The (100) facet of zircon-type gadolinium vanadate (7.2 Å slab) was studied in HSE12s, where its max. atomic spin moment ms equals 6.948 Bohr magnetons.
A neutral As vacancy (site 5 of 7) in In6Ga2As7Sb (space group Cm) (48-atom cell, from the pure elements) was studied in PET-OMat-S+D3(BJ) (machine-learned potential), where its defect formation energy equals 2.03 eV.
Within hybrid DFT (HSE06), Li substituting for Zn in Pt2PdZn4 (space group I4/mmm) (1 in 16) is found to have a substitution energy E_sub of -0.15 eV.
Within HISS, gadolinium niobate (GdNbO4) (space group #15) is found to have a max. atomic spin moment ms of 6.938 Bohr magnetons.
Within HSEsol, Ta4Se3S5 (space group Cm) (remark: doubtful: it includes the strain energy of another functional's geometry) is found to have a mixing enthalpy with respect to R-3m TaSe2 and R-3m TaS2 of -0.644 meV atom⁻¹.
The (10-10) facet of Ge2LaMn3 (space group #194) (3.5 Å slab) was studied in DFT (r2SCAN), where its net magnetic moment μ equals 2.09 μ_B/atom.
Within BEEF-vdW, AuIn2Pd (space group #164) is found to have a D(E) averaged from about 0.2 eV below to about 0.2 eV above EF of 0.438 states/eV per atom and an average Fermi velocity of 8.872 10⁵ m/s.
Within r2SCAN+SOC, the (11-20) surface of Ta2N (space group P-31m) (10.5 Å film) (remark: doubtful: it includes the strain energy of another functional's geometry) is found to have a γ_surf of 3.41 J/m^2.
Within HSEsol, the (010) facet of Ge4Ta3Zr2 (space group #14) (13.9 Å slab) is found to have a calculated energy gap of 0.00 eV.
CaLa2O6Zr (space group #14) was studied in hybrid DFT (HSE06), where its calculated minimum direct band gap equals 6.195 eV.
Within r2SCAN+rVV10, Fe3Ga (space group Pm-3n) is found to have a D(E) averaged from about 0.4 eV below to about 0.4 eV above EF of 0.563 states/eV per atom, a spin polarization near EF of -31.78 % and a max. atomic spin moment ms of 2.719 Bohr magnetons. In the lab, Fe3Ga (Fm-3m) shows an ordered moment of 2.5 μB (for Fe).
Within hybrid DFT (HSE06), I6InNa2Y (space group #146) is found to have a length of lattice vector a of 8.098 Å and a length of lattice vector c of 22.30 Å.
Within hybrid DFT (HSE06), the (11-20) facet of BaH4Ti (space group #166) (5.2 Å slab) (remark: doubtful: it includes the strain energy of another functional's geometry) is found to have a γ_surf of -0.05 J/m^2.
K substituting for Ta in Ta2Si (space group I4/mcm) (1 in 16) was studied in DFT (PBEsol), where its D(E) averaged from about 0.4 eV below to about 0.4 eV above EF equals 0.571 states/eV per atom.
RbK4F5 (space group C2/m) was studied in DFT (PBEsol), where its E_f equals -2.70 eV atom⁻¹.
Hf6InPb (space group #187) was studied in SevenNet-0 (machine-learned potential), where its volume per atom equals 22.2 A^3/atom.